Q: What does MACE-MPA-0 (machine-learned potential) give for beta-brass (CuZn) (space group Pm-3m)?
A: The isotropic shear modulus μ (Hill approximation) is 33.88 GPa, the modulus of elasticity (Hill average) is 92.33 GPa, the elastic modulus C11 is 120.7 GPa, the elastic modulus C12 is 107.4 GPa, the elastic modulus C44 is 83.71 GPa and the ν (Hill average) is 0.362.
In experiments on it, the shear modulus is 36.9 GPa (298 K, Hill average of single-crystal elastic constants, ultrasonic), the C11 is 129.1 GPa (experiment), the C12 is 109.7 GPa (bcc, single crystal, ordered), the C44 is 82.4 GPa (bcc, single crystal, ordered) and the Poisson's ratio is 0.356 (298 K, adiabatic, Hill average of single-crystal elastic constants, ultrasonic). In experiments on CuZn (bcc), the Young's modulus is 98.067 GPa (polycrystal).

Q: What does PBE give for zincblende BeS (space group F-43m)?
A: The isotropic shear modulus μ (Hill approximation) is 66.29 GPa, the modulus of elasticity (Hill average) is 160.6 GPa, the elastic modulus C11 is 156.9 GPa, the elastic modulus C12 is 60.67 GPa and the elastic modulus C44 is 82.16 GPa.